We ran HSE06 on BaSr₄Fe₅O₁₅ (space group P4/mmm) and found that its maximum absolute local magnetic moment on Fe (atomic-sphere integration) is 3.58 μB. When Zn₂Ni₁₁O₁₃ (space group Immm) is calculated with HSE06, the maximum absolute local magnetic moment on Ni (atomic-sphere integration) is 1.69 μB. When LiFe(AsO₄)(CO₃) (space group P1) is calculated with HSE06, the maximum absolute local magnetic moment on Fe (atomic-sphere integration) is 3.88 μB and the maximum absolute local magnetic moment on O (atomic-sphere integration) is 0.18 μB. When YHfIrO6 (space group P-31c) is calculated with HSE06, the maximum absolute local magnetic moment on Ir (atomic-sphere integration) is 0.91 μB and the maximum absolute local magnetic moment on O (atomic-sphere integration) is 0.17 μB. We ran HSE06 on Ni₃Cr(PO₄)₄ (space group Pm) and found that its maximum absolute local magnetic moment on Cr (atomic-sphere integration) is 1.84 μB, its maximum absolute local magnetic moment on Ni (atomic-sphere integration) is 1.67 μB and its maximum absolute local magnetic moment on O (atomic-sphere integration) is 0.15 μB. When Cs2CuHgBr6 (space group I4/mmm) is calculated with HSE06, the maximum absolute local magnetic moment on Cu (atomic-sphere integration) is 0.52 μB. As measured, LaCu3Fe4O12 (Im-3) has an ordered moment of 4.03 μB (for Fe, 50 K, neutron powder diffraction). When LaCu₃Fe₄O₁₂ (space group Im3̄) is calculated with HSE06, the maximum absolute local magnetic moment on Fe (atomic-sphere integration) is 3.99 μB. When RbCr(CO₃)₂ (space group R3̄) is calculated with HSE06, the maximum absolute local magnetic moment on Cr (atomic-sphere integration) is 2.48 μB.